Calculated properties

* L10 PdMn (P4/mmm, no. 123), under uniaxial strain of -2.25% in the [110] direction: r2SCAN meta-GGA mean atomic volume 15 Å³ per atom; vs experiment: unstrained PdMn (P4/mmm): volume = 14.84 Å³/atom (diffraction)
* LiAgSe (F-43m): PBEsol on HSE06 bands+SOC orientation-averaged electron mobility at 300 K 445.0 cm²/(V s), 300 K hole mobility μp, avg. over crystal directions 46.81 cm²/(V s)